DFT results

CuSnF8 (space group No. 65); optB86b-vdW; theoretical band gap: 0.00 eV
tetragonal YOF; r2SCAN0; theoretical band gap: 7.72 eV [lab value: YOF (R-3m): band gap = 7.2 eV (powder)]
K2Cd(N3)4 (space group No. 21); DFT-r2SCAN; theoretical band gap: 3.66 eV
Na3HTe (space group No. 221); DFT-HSE06; theoretical band gap: 3.53 eV
SrZnOS (space group P63mc); DFT-HSE06; theoretical band gap: 3.88 eV
NaInF4 (space group I41/amd); DFT-HSE06; theoretical band gap: 5.91 eV
Ba2TiGe2 (space group No. 72); DFT-HSE06; theoretical band gap: 0.00 eV
Ca2SiO4 (space group No. 186); DFT-HSE06; theoretical band gap: 4.82 eV
BeBrF (space group P212121); DFT-HSE06; theoretical band gap: 6.74 eV
NaSrLaBr6 (space group No. 143); DFT-HSE06; theoretical band gap: 5.12 eV
AuInCl4 (space group No. 14); DFT-HSE06; theoretical band gap: 2.93 eV
CsAuS3 (space group No. 14); DFT-HSE06; theoretical band gap: 2.48 eV
chalcopyrite CuInSe2 (space group I-42d); DFT-HSE06; theoretical band gap: 0.84 eV [lab value: band gap = 1.06 eV]
HfAuGa (space group No. 216); DFT-HSE06; theoretical band gap: 0.82 eV
Sb2Se3 (space group P-3m1); r2SCANh; theoretical band gap: 0.77 eV [lab value: Sb2Se3 (orthorhombic, Pnma): band gap = 1.2 eV]
Rb2NaNiF6 (space group No. 139); r2SCAN+U; theoretical band gap: 0.98 eV
K2InAlSe4 (space group No. 82); DFT-r2SCAN; theoretical band gap: 2.50 eV
LaMg2H7 (space group P41212); DFT-HSE06; theoretical band gap: 3.73 eV
Na3Ag2Au7 (space group No. 166); DFT-r2SCAN; theoretical band gap: 0.00 eV
Ta5ZnB2 (space group No. 140); DFT-PBE; theoretical band gap: 0.00 eV
BiAsTe3 (space group No. 160); DFT-HSE06; theoretical band gap: 0.76 eV
ThCl2F2 (space group I41/amd); DFT-r2SCAN; theoretical band gap: 4.76 eV
MnFe2V3O12 (space group No. 9); r2SCAN+U; theoretical band gap: 0.75 eV
CsSrTeCl (space group No. 123); r2SCAN+rVV10; theoretical band gap: 2.31 eV
CuCd2AlTe4 (space group No. 82); DFT-HSE06; theoretical band gap: 1.72 eV
Cr4Si3F24 (space group No. 148); r2SCAN+U+rVV10; theoretical band gap: 3.66 eV
NaCuSiF6 (space group No. 163); DFT-r2SCAN; theoretical band gap: 1.68 eV
Rb2ZrAs2 (space group Ibam); DFT-HSE06; theoretical band gap: 1.21 eV
SrBeSbH (space group P3m1); DFT-HSE06; theoretical band gap: 1.96 eV
perovskite KNiF3; r2SCAN+U; theoretical band gap: 5.11 eV [lab value: band gap = 6.2 eV (cubic perovskite, approximate value)]
CuMo2O7 (space group No. 15); DFT-r2SCAN; theoretical band gap: 1.08 eV
Sm6O8(O2) (space group C2/m); DFT-HSE06 (remark: 4f levels left out); theoretical band gap: 5.20 eV